Computed values

GaPt2Y in No. 63 by r2SCAN meta-GGA => cell volume per atom 18.0 Å³/atom
In3Ni in No. 136 by r2SCAN meta-GGA => cell volume per atom 21.1 Å³/atom
Cl6O7Si5 in No. 5 by r2SCAN meta-GGA => cell volume per atom 22.2 Å³/atom
Li2LuAuCl6 in P-1 by r2SCAN meta-GGA => cell volume per atom 26.1 Å³/atom
Mn2NaO4 in No. 12 by DFT (PBE) => cell volume per atom 11.2 Å³/atom
CsNiS2 in No. 71 by r2SCAN+rVV10 => cell volume per atom 27.3 Å³/atom
Br6RaTh in No. 12 by r2SCAN+rVV10 => cell volume per atom 33.8 Å³/atom
vacancy-ordered double perovskite Br6PdRb2 in No. 225 by r2SCAN+rVV10 => cell volume per atom 30.5 Å³/atom [measured: volume = 27.94 Å³/atom (diffraction)]
GaO2Tl in No. 19 by r2SCAN meta-GGA => cell volume per atom 15.9 Å³/atom
LiCoGaH5 in P4/nmm by r2SCAN meta-GGA => cell volume per atom 7.1 Å³/atom
Cs3F6Y in No. 225 by DFT (PBE) => cell volume per atom 25.5 Å³/atom [measured: Cs3F6Y (I4/mmm): volume = 23.21 Å³/atom (diffraction)]
In2MnP4Sn in No. 82 by r2SCAN meta-GGA => cell volume per atom 24.7 Å³/atom
LiBeF3 in P21/c by r2SCAN0 => cell volume per atom 9.1 Å³/atom
HfMnPt2 in No. 225 by r2SCAN meta-GGA => cell volume per atom 16.8 Å³/atom
CrO6Ra2W in No. 187 by r2SCAN+U+rVV10 => cell volume per atom 14.1 Å³/atom
Ca2CdPb in Fm-3m by DFT (PBE) => cell volume per atom 29.5 Å³/atom